Formula  Space group  Case  Functional  Remark  Result  expt.
AuNi₄  C2/m, #12  -  HSE  doubtful: the cell isn't fully relaxed  D(E) averaged from about 0.4 eV below to about 0.4 eV above EF 0.360 states/eV per atom; near-EF spin polarization -40.53 %; highest spin moment of any atom 0.983 μ_B  -
Ga₄Mn  Im3̄m, #229  +1% isotropic strain within the (111) plane  rMS-RPBEl  -  D(E) averaged from about 0.4 eV below to about 0.4 eV above EF 0.272 states/eV per atom; highest spin moment of any atom 1.655 μ_B  Ga4Mn (Im-3m): ordered moment 0.8 μB (for Mn, at 1.5 K, by neutron powder diffraction, on a polycrystal)
NiCo₂PtGe₂  Pmm2, #25  -  GGA-PBEsol  -  D(E) averaged from about 0.4 eV below to about 0.4 eV above EF 0.947 states/eV per atom; near-EF spin polarization -49.14 %; largest normal-mode wavenumber at the simulation cell's Brillouin-zone center 349.1 cm-1; highest spin moment of any atom 0.937 μ_B; alloy formation enthalpy from the P4mm parent compounds PtNi₃Ge₂ and PtCo₃Ge₂ 13.97 meV atom⁻¹  -
La4Ga2Si3Ge3  C2  -  r²SCAN+SOC  -  D(E) averaged from about 0.4 eV below to about 0.4 eV above EF 0.389 states/eV per atom  -
GaAl₃Au₄Mg₄  P4̄3m, #215  -  HSE  -  D(E) averaged from about 0.4 eV below to about 0.4 eV above EF 0.337 states/eV per atom; largest normal-mode wavenumber at the simulation cell's Brillouin-zone center 278.0 cm-1; alloy formation enthalpy from the F4̄3m parent compounds MgAuGa and MgAuAl -1.165 meV atom⁻¹  -
Zn₆SeTe₃S₂  C2, #5  -  LDA  -  D(E) averaged from about 0.4 eV below to about 0.4 eV above EF 0.250 states/eV per atom  -
Y3Au3Ag3Al2Ga  Imm2  -  rev-vdW-DF2  -  D(E) averaged from about 0.4 eV below to about 0.4 eV above EF 0.380 states/eV per atom  -
InSrN  P4/nmm, #129  -  HSE  -  D(E) averaged from about 0.4 eV below to about 0.4 eV above EF 0.118 states/eV per atom  -
AgY  Pm3̄m, #221  -  vdW-DF-cx  -  D(E) averaged from about 0.4 eV below to about 0.4 eV above EF 0.812 states/eV per atom  -
Nb₅Ge  P2/m, #10  -  LDA  -  D(E) averaged from about 0.4 eV below to about 0.4 eV above EF 0.863 states/eV per atom  -
MgCd2InPd6Si2  R3m  -  WC  -  D(E) averaged from about 0.4 eV below to about 0.4 eV above EF 0.370 states/eV per atom  -
Zn₂CuPd  Pmmn, #59  -  HSE  -  D(E) averaged from about 0.4 eV below to about 0.4 eV above EF 0.255 states/eV per atom; polycrystalline shear modulus in the Voigt-Reuss-Hill approximation 35.27 GPa; Hill Young's modulus EH 96.77 GPa; Poisson's ratio from the Hill-averaged bulk and shear moduli 0.372; longitudinal acoustic velocity (polycrystalline average) 4.354 km s⁻¹; shear sound speed (polycrystalline) 1.967 km s⁻¹  -
PtVSi  Pnma, #62  -  MGGAC  not the ground state  D(E) averaged from about 0.4 eV below to about 0.4 eV above EF 0.530 states/eV per atom; near-EF spin polarization 17.51 %; highest spin moment of any atom 1.334 μ_B  -
TiCu2Pd  P4/mmm  -  MS1  -  D(E) averaged from about 0.4 eV below to about 0.4 eV above EF 0.805 states/eV per atom; near-EF spin polarization 31.13 %; highest spin moment of any atom 0.926 μ_B  -
MoSrO₃  C2/m, #12  -  GGA-PBEsol  -  D(E) averaged from about 0.4 eV below to about 0.4 eV above EF 0.369 states/eV per atom  -
Al₂CuIr  Cmme, #67  -  HISS  -  D(E) averaged from about 0.4 eV below to about 0.4 eV above EF 0.052 states/eV per atom  -
W₃TaHf₄Si₄  I4̄2m, #121  -  mTASK  -  D(E) averaged from about 0.4 eV below to about 0.4 eV above EF 0.402 states/eV per atom  -
Bi₄Zr₄Zn₃Mg  I4mm, #107  -  LDA  -  D(E) averaged from about 0.4 eV below to about 0.4 eV above EF 0.480 states/eV per atom  -
W₂Ba₃N₆  I4/mmm, #139  -  GGA-PBEsol  -  D(E) averaged from about 0.4 eV below to about 0.4 eV above EF 0.140 states/eV per atom; polycrystalline shear modulus in the Voigt-Reuss-Hill approximation 58.14 GPa; Hill Young's modulus EH 149.6 GPa; single-crystal elastic constant C11 246.5 GPa; single-crystal elastic constant C12 119.6 GPa; single-crystal elastic constant C13 59.19 GPa  -
In₂AlMgSr₂  P1, #1  -  vdW-DF3-opt2  -  D(E) averaged from about 0.4 eV below to about 0.4 eV above EF 0.458 states/eV per atom  -
Mg2InBi  P4/mmm  -  optB88-vdW  -  D(E) averaged from about 0.4 eV below to about 0.4 eV above EF 0.372 states/eV per atom  -
Y₂La₂GePTe₂  P2/m, #10  -  r²SCAN  -  D(E) averaged from about 0.4 eV below to about 0.4 eV above EF 0.300 states/eV per atom; largest normal-mode wavenumber at the simulation cell's Brillouin-zone center 262.3 cm-1; alloy formation enthalpy from the P2/m parent compounds La₄GePTe₂ and Y₄GePTe₂ 27.34 meV atom⁻¹  -
Zn₂Sc  P6/mmm, #191  -  LDA  -  D(E) averaged from about 0.4 eV below to about 0.4 eV above EF 0.716 states/eV per atom  -
AgAu  Pmma, #51  -  r²SCAN  -  D(E) averaged from about 0.4 eV below to about 0.4 eV above EF 0.263 states/eV per atom  -
Sn₂NbSr₃O₉  P3̄m1, #164  fixed Ba₃NbSn₂O₉ cell  AM05  -  D(E) averaged from about 0.4 eV below to about 0.4 eV above EF 0.132 states/eV per atom  -
BiSnInAu₂Sb  P4̄m2, #115  -  r²SCAN+SOC  -  D(E) averaged from about 0.4 eV below to about 0.4 eV above EF 0.408 states/eV per atom; alloy formation enthalpy from the P4̄m2 parent compounds Au₂InSn₂Sb and Au₂InBi₂Sb -7.578 meV atom⁻¹  -
V₂TiSiC₄  Pmm2, #25  -  LDA  -  D(E) averaged from about 0.4 eV below to about 0.4 eV above EF 0.466 states/eV per atom; alloy formation enthalpy from the Pmm2 parent compounds TiSi₃C₄ and TiV₃C₄ 69.92 meV atom⁻¹  -
SnInCu₂Pd₄  Cmmm, #65  -  WC  -  D(E) averaged from about 0.4 eV below to about 0.4 eV above EF 0.327 states/eV per atom  -
Bi₂IrLiO₆  R3, #146  -  r²SCAN  -  D(E) averaged from about 0.4 eV below to about 0.4 eV above EF 0.444 states/eV per atom  -
LaYRu2Ge2Si4  Amm2  -  GGA-PBEsol  -  D(E) averaged from about 0.4 eV below to about 0.4 eV above EF 0.365 states/eV per atom; polycrystalline shear modulus in the Voigt-Reuss-Hill approximation 56.50 GPa; Hill Young's modulus EH 147.0 GPa; largest normal-mode wavenumber at the simulation cell's Brillouin-zone center 441.2 cm-1; alloy formation enthalpy from the I4mm parent compounds LaRuGeSi₂ and YRuGeSi₂ 2.284 meV atom⁻¹; Poisson's ratio from the Hill-averaged bulk and shear moduli 0.301  -
HfTi5C3N3  P4mm  -  GGA-PBEsol  -  D(E) averaged from about 0.4 eV below to about 0.4 eV above EF 0.317 states/eV per atom; polycrystalline shear modulus in the Voigt-Reuss-Hill approximation 198.2 GPa; Hill Young's modulus EH 479.4 GPa; single-crystal elastic constant C11 522.2 GPa; single-crystal elastic constant C12 165.3 GPa; single-crystal elastic constant C13 128.2 GPa  -
RuTiZrN₃  P312, #149  -  HISS  -  D(E) averaged from about 0.4 eV below to about 0.4 eV above EF 0.202 states/eV per atom  -